First-principles data

hybrid DFT (HSE06) run on Sr2GeO4 (space group P21/c) finished: calculated least direct gap = 5.52 eV
hybrid DFT (HSE06) run on forsterite (dimagnesium silicate) finished: calculated least direct gap = 6.70 eV, density = 3.23 g/cm³, energy above competing phases = -31 meV/atom [lab value: band gap = 8.7 eV (forsterite, 300 K, normal-incidence specular reflectance), density = 3.22 g/cm³ (forsterite, theoretical density)]
hybrid DFT (HSE06) run on Al2SrSb2O7 (space group R32, no. 155) finished: calculated least direct gap = 4.67 eV
hybrid DFT (HSE06) run on lithium niobium tungsten oxide (LiNbWO6) (space group P-421m, no. 113) finished: calculated least direct gap = 4.01 eV, density = 6.21 g/cm³, energy above competing phases = 23 meV/atom
hybrid DFT (HSE06) run on CaAl2Se4 (space group Cccm) finished: calculated least direct gap = 3.99 eV
hybrid DFT (HSE06) run on CuTaO3 (space group C2/m) finished: calculated least direct gap = 2.93 eV, calculated band gap with spin-orbit coupling = 2.85 eV [lab value: CuTaO3 (R-3c): band gap = 2.23 eV (powder, diffuse reflectance)]
hybrid DFT (HSE06) run on Cu2SiTe2S (space group Cmc21) finished: calculated least direct gap = 1.12 eV, calculated band gap with spin-orbit coupling = 0.94 eV
hybrid DFT (HSE06) run on Ga2GeSe (space group I-42d, no. 122) finished: calculated least direct gap = 1.19 eV
hybrid DFT (HSE06) run on copper molybdenum oxide (Cu2MoO5) (space group C2/m, no. 12) finished: calculated least direct gap = 3.26 eV, density = 4.57 g/cm³, energy above competing phases = 24 meV/atom
r2SCAN+rVV10 run on ZnCd7NHTe8 (space group P1, no. 1) finished: calculated least direct gap = 1.19 eV
hybrid DFT (HSE06) run on AsTeS2 (space group P1, no. 1) finished: calculated least direct gap = 1.79 eV, calculated band gap with spin-orbit coupling = 1.59 eV
r2SCAN+rVV10 run on Sb2TeSe2 (space group R-3m, no. 166), spin-paired calculation finished: calculated least direct gap = 0.40 eV
hybrid DFT (HSE06) run on thallium copper thorium selenide (TlCuThSe3) (space group Cmcm, no. 63) finished: calculated least direct gap = 2.51 eV
hybrid DFT (HSE06) run on calcium zinc fluoride (Ca2ZnF6) (space group P-31m, no. 162) finished: calculated least direct gap = 8.39 eV
hybrid DFT (HSE06) run on strontium vanadium oxide (SrV3O8) (space group C2/m, no. 12) finished: calculated least direct gap = 2.63 eV, density = 3.58 g/cm³, energy above competing phases = -1 meV/atom
hybrid DFT (HSE06) run on CaYF5 (space group C2/c) finished: calculated least direct gap = 9.44 eV
hybrid DFT (HSE06) run on tristrontium tungstate (space group P21/c, no. 14) finished: calculated least direct gap = 4.79 eV, density = 6.13 g/cm³, energy above competing phases = -35 meV/atom
hybrid DFT (HSE06) run on orthorhombic zinc germanium dinitride (space group Pna21, no. 33) finished: calculated least direct gap = 3.30 eV, calculated band gap with spin-orbit coupling = 3.30 eV [lab value: band gap = 3.3 eV (approximate value), band gap = 3.4 eV (direct)]
DFT (r2SCAN) run on fluorite calcium difluoride finished: calculated least direct gap = 8.29 eV [lab value: smallest direct gap = 12.1 eV (far-UV reflectance)]
hybrid DFT (HSE06) run on ZnGeAsP (space group I212121, no. 24) finished: calculated least direct gap = 1.67 eV, calculated band gap with spin-orbit coupling = 1.58 eV
hybrid DFT (HSE06) run on SnZn2SiP4 (space group I-4, no. 82) finished: calculated least direct gap = 2.17 eV, calculated band gap with spin-orbit coupling = 1.92 eV
hybrid DFT (HSE06) run on Cs2ZrCl6 (space group Fm-3m) finished: calculated least direct gap = 4.97 eV, calculated band gap with spin-orbit coupling = 4.92 eV [lab value: Cs2ZrCl6 (Fm-3m): optical gap = 4.77 eV (nanostructure, UV-visible absorption onset)]
hybrid DFT (HSE06) run on SmHfF7 (space group P21) (remark: 4f levels left out) finished: calculated least direct gap = 9.19 eV
r2SCAN+rVV10 run on MgCdS2 (space group R-3m) finished: calculated least direct gap = 2.15 eV